Calculated properties

LiMg7 [P-6m2], +1% biaxial strain in the (0001) plane, other dimensions held / AM05 / calculated E_g: 0.0 eV
GeSc2Se2Te2 [C2], C2 order / DFT (PBEsol) / formation energy per atom: -1.0 eV per atom
AgCu2Ge [#216], under an applied pressure of 6 GPa / DFT-LDA / DOS within ~0.2 eV of E_F: 0.214 states/eV per atom / Fermi velocity averaged over the Fermi surface: 10.67 10⁵ m/s
InAlSb2 [R3m], +1.5% biaxial strain in the (0001) plane / MACE-MPA-0 (machine-learned potential) (remark: without LO-TO splitting) / highest Γ-point phonon frequency: 285 1/cm
γ-silicon nitride [#227] / SevenNet-l3i5+D3(BJ) (machine-learned potential) / bulk elastic modulus: 366 GPa [lab value: bulk modulus 290 GPa (γ, spinel, equation of state)]
Fe3CoPt3Ni5 [Pmmm] / WC / DOS within ~0.4 eV of E_F: 0.897 states/eV per atom / spin polarization P close to the Fermi level: -48.18 % / largest local spin magnetic moment μ_spin: 2.946 Bohr magnetons
HfNbB2 [Pmn21] / PET-OMAD-S (machine-learned potential) (remark: without LO-TO splitting) / highest Γ-point phonon frequency: 614 1/cm
MgSe2Zn [#156], (0001) in-plane biaxial strain of +0.8% / vdW-DF-cx / calculated direct band gap: 1.685 eV
Ga2S2Se [#44] / DFT (PBEsol) / calculated E_g: 0.6 eV
CuGaSSe [#156] / PBE+D3(BJ) / crystal density: 4.781 g cm⁻³ / average nearest-neighbour interatomic distance: 2.327 angstrom / unit-cell edge length a: 3.781 angstrom / unit-cell parameter c: 13.71 angstrom / mean Cu-site bond distance (CN = 4): 2.272 angstrom
MgO [Fm-3m] / DFT (PBE) / mean atomic volume: 10 Å³ per atom [lab value: volume 9.33 Å³/atom (298 K, diffraction)]
TiNiSi-type GeMnNi, uniaxially strained by +1.2% along [010] / DFT (PBE) (remark: doubtful) / average lateral strain: -0.489 %
GeO8SiZr2 [#47], (010) in-plane biaxial strain of -0.5% / DFT (PBEsol) / harmonic average of the effective mass of holes over crystal directions: 2.364 m_0 / total energy per atom referenced to zero strain: 1.042 meV per atom / avg. in-plane stress (+ = tension): -2.960 GPa
MoS2, sheet, -1.5% uniaxial strain along a shortest lattice vector / DFT (PBE) / harmonic average of the effective mass of holes over crystal directions: 0.583 m_0 / total energy per atom referenced to zero strain: 2.840 meV per atom / in-plane uniaxial stress (+ tensile, − compressive): -1.974 N/m
GeSiSn [#164] / DFT (PBEsol) / DOS within ~0.2 eV of E_F: 0.053 states/eV per atom
Al2GaInSb4 [#1], ordered, space group P1, 54% unlike pairs / DFT (PBE) (remark: doubtful: it includes the strain energy of another functional's geometry) / total energy with respect to the Cm configuration with 46% unlike-atom pairs: 3.690 meV per atom